First-principles data

rhombohedral ordered Ta0.75Nb0.25C [R-3m], neutral vacant C site (next to 3 Nb and 3 Ta), 32-atom cell, chemical potentials of the pure elements
functional: PET-OMAD-S (machine-learned potential)
defect formation energy: 0.19 eV

(010)-oriented orthorhombic NiAsP surface [Pca2_1], film 16.7 angstroms in thickness
functional: DFT-r2SCAN
work function: 4.90 eV

monoclinic Hf2Ta3C5 [Cm]
functional: MACE-MPA-0 (machine-learned potential)
volume: 12.3 Å³ per atom

willemite-II Si3N4 [I-43d], neutral vacant N site, supercell of 28 atoms, under nitrogen-rich conditions
functional: PET-OMat-S (machine-learned potential)
defect formation energy: 4.53 eV

(100)-oriented tetragonal SnPb2Se3 surface [I4/mmm], film 4.3 angstroms in thickness
functional: DFT-HSE06
calculated smallest direct gap: 1.988 eV
expt.: SnPb2Se3 (alloy, Fm-3m): band gap 0.1 eV (film, doped, 2 K, infrared Landau-level magneto-spectroscopy)

rhombohedral ordered AlP0.75As0.25 [R3m], S at the P position (site 2 of 3), 1/12 substitution
functional: DFT-PBE
lattice constant a: 3.934 Å
lattice constant c: 38.31 Å
mean distance from the doped site to its 4 nearest neighbours: 2.462 Å
change in volume per atom: -0.509 %

(100)-oriented tetragonal ordered AlP0.4As0.6 surface [I-4m2], film 4.0 angstroms in thickness
functional: DFT-HSE06
calculated smallest direct gap: 3.014 eV

monoclinic NbSc2LiO6 [Pm]
functional: DFT-PBEsol
remark: doubtful
hole mass (harmonic mean over directions): 2.314 m_e

Ti2Co4AgAl [Cmmm], (100) surface, 6.0 Å film
functional: DFT-PBE
remark: doubtful: it includes the strain energy of another functional's geometry
surface energy: 2.20 J/m²

(10-10)-oriented rhombohedral Nb2TaN3 surface [R32], film 7.3 angstroms in thickness
functional: DFT-PBEsol
mean distance to the nearest neighbour: 2.129 Å
distance between the film's outermost nuclei: 5.703 Å
shortest distance between two atoms: 2.033 Å

(10-10)-oriented hexagonal SiC surface [P6_3/mmc], film 4.9 angstroms in thickness
functional: PBE+D3
electron affinity: 5.69 eV
expt.: SiC (4H, P63mc): electron affinity 3.6 eV

trigonal ScGe2SbTe5 [P3m1], I at the Te position (next to 3 Sb), doped with 20% iodine
functional: rev-vdW-DF2
lattice constant a: 4.114 Å
lattice constant c: 18.21 Å
mean distance from the doped site to its 3 nearest neighbours: 3.227 Å
change in volume per atom: 1.717 %

monoclinic SnMgO2 [P2_1/m]
functional: HSE06@PBE
calculated widest gap near the Fermi level: 2.982 eV
calculated gap between filled and empty levels: 2.982 eV

Hf2Te3S3, I substituting for Te (site 3 of 3) in a sheet, under +1% of biaxial strain in its plane, 1 in 12
functional: DFT-PBE
work function: 4.84 eV

Te2Se [P1]
functional: vdW-DF-cx
volume: 30.1 Å³ per atom

tetragonal BiPt2La2Sb [P-4m2]
functional: DFT-PBEsol
calculated band gap: 0.00 eV